DFT results

Task: estimate the HSE06@PBE result for a nanosheet of MoSeTe.
Answer: calculated Eg (direct) 1.691 eV

Q: What does HSE06 give for MnSi [Pm-3m]?
A: The density of states N(E) averaged over approximately EF ± 0.2 eV is 0.669 states/eV per atom and the mean magnitude of the group velocity on the Fermi surface is 6.009 10⁵ m/s.

Task: estimate the r²SCAN result for orthorhombic TiV2CrN4 [No. 65] (remark: doubtful: the run may have ended in a false, metastable or unconverged electronic or spin state).
Answer: net magnetization 0.6 μB per atom

Q: What does HSE06 give for CoFe5 [Amm2] (+2.4% uniaxial strain along [100])?
A: The net magnetization is 2.6 μB per atom.

Q: What does PBEsol+DMFT give for Cr4PtPdNi2 [Cmmm] (at 10 GPa)?
A: The maximum PM-phase persistent d-shell moment is 0.462 Bohr magnetons, the instantaneous d-shell moment (maximum over sites) is 2.100 Bohr magnetons and the ratio of the quasiparticle effective mass to the band mass is 1.488.

Q: What does r²SCAN give for tetragonal Ba2CdN2 [No. 139]?
A: The calculated density is 5.717 g/cm3, the average distance from each atom to its closest neighbor is 2.278 angstrom, the unit cell dimension a is 4.181 angstrom, the unit-cell edge length c is 13.79 angstrom and the mean bond length between the Cd site and its 2 nearest neighbours is 2.057 angstrom.

Q: What does LDA give for MgIn2SnO6 [P-3m1] (remark: doubtful: it relaxed to a cell whose proportions differ from the given one's by over 8%)?
A: The E_f is -2.0 eV per atom.

Q: What does HSE03 give for trigonal TiWS2Se2 [No. 164]?
A: The calculated band gap Eg is 0.0 eV.

Task: estimate the HSE06 result for rhombohedral Pd3AgCu2Au2 [No. 160].
Answer: density of states N(E) averaged over approximately EF ± 0.2 eV 0.247 states/eV per atom

Q: What does PBEsol+SOC give for tetragonal TiNiCo2 [No. 123] (at 2.5 GPa)?
A: The net magnetization is 0.4 μB per atom.

Q: What does HSE06 give for hexagonal GaSeF [No. 186]?
A: The effective mass of electrons is 0.09 m₀.

Q: What does r²SCAN give for rhombohedral Cu3Tl2SeS [No. 160]?
A: The C33 is 51.65 GPa, the C44 is 17.63 GPa, the polycrystalline Poisson's ratio ν (Hill average) is 0.288, the longitudinal wave velocity of the polycrystalline aggregate is 2.568 km/s, the transverse elastic wave velocity in the polycrystal is 1.402 km/s and the Debye temperature from elastic wave velocities is 169.2 K.

Q: What does HSE06+D3 give for CF5NS2 [P-1] (at 3 GPa)?
A: The calculated Eg (direct) is 4.634 eV.

Task: estimate the HSE06 result for orthorhombic Mo3Ru3AgAl [No. 25].
Answer: density of states N(E) averaged over approximately EF ± 0.2 eV 0.648 states/eV per atom

Task: estimate the MS-PBEl result for rhombohedral Mg2Ni3Si [No. 166].
Answer: cell volume per atom 13 A^3/atom

Q: What does r²SCAN give for orthorhombic ordered Hg0.75Zn0.25Se [No. 38] (+1% biaxial strain in the (100) plane)?
A: The cell volume per atom is 28 A^3/atom.

Q: What does HSE06+D3 give for trigonal Sc2H2FBr3 [No. 156]?
A: The unit cell dimension a is 3.496 angstrom, the unit-cell edge length c is 13.09 angstrom, the calculated density is 4.204 g/cm3 and the average distance from each atom to its closest neighbor is 2.323 angstrom.

Q: What does r²SCAN give for Ga3BP4 [I-42m] (at 6 GPa)?
A: The effective mass of electrons is 0.32 m₀.

Q: What does MS-B86bl give for monoclinic ZrPd2NiSi4 [No. 6] (+1.5% biaxial strain in the (100) plane)?
A: The density of states N(E) averaged over approximately EF ± 0.2 eV is 0.379 states/eV per atom.

Q: What does SevenNet-0 (machine-learned potential) give for Pd8Ge2Bi [C2/m] (remark: without LO-TO splitting)?
A: The ω_max(Γ) is 208 1/cm.

Q: What does PBEsol give for LiCoF4 [Cmmm] (remark: not the ground state)?
A: The calculated density is 3.733 g/cm3, the average distance from each atom to its closest neighbor is 1.907 angstrom, the unit cell dimension a is 6.311 angstrom, the lattice constant b is 6.550 angstrom, the unit-cell edge length c is 3.053 angstrom and the mean bond length between the Li site and its 6 nearest neighbours is 2.022 angstrom.

Q: What does HSE06 give for trigonal TaNb2SiC4 [No. 156] (P3m1 order with 40% unlike pairs)?
A: The calculated band gap Eg is 0.0 eV.

Q: What does r²SCAN give for monoclinic Hf2Nb3Te4 [No. 8] (+3.6% shear strain between [001] and [010])?
A: The average distance from each atom to its closest neighbor is 2.845 angstrom, the d_min(Nb–first shell) is 2.826 angstrom and the d_max from Nb to its first coordination shell is 3.068 angstrom.

Q: What does BEEF-vdW give for orthorhombic ordered Sr0.5Ca0.5NbO3 [No. 31] (+2.25% uniaxial strain along [010], other dimensions held)?
A: The calculated band gap Eg is 0.0 eV.

Q: What does HSE06 give for SnSe [I4/m] (at 1 GPa)?
A: The volume strain εV is -6.991 %.

Task: estimate the PBEsol result for cubic ScPtCuGa [No. 216].
Answer: cell volume per atom 15 A^3/atom

Task: estimate the EV93 result for LiLuNiSn [F-43m].
Answer: birefringence Δn (ne − no) 0.000

Q: What does HISS give for rhombohedral NiCo4Ge2 [No. 166] (+1.5% biaxial strain in the (0001) plane, other dimensions held)?
A: The net magnetization is 1.1 μB per atom.

Q: What does r²SCAN give for tetragonal Ta4Ir5P5 [No. 82] (at 4 GPa)?
A: The cell volume per atom is 18 A^3/atom.

Task: estimate the PBEsol result for tetragonal SrZnBiF [No. 129] (+1.5% biaxial strain in the (001) plane).
Answer: cell volume per atom 22 A^3/atom

Task: estimate the r²SCAN-L result for trigonal LiNbO3.
Answer: cell volume per atom 11 A^3/atom
In the lab, it shows a volume of 10.62 Å³/atom (300 K, diffraction).

Task: estimate the GLLB-SC result for monoclinic SrCaSnPbTe4 [No. 10].
Answer: calculated Eg (direct) 2.159 eV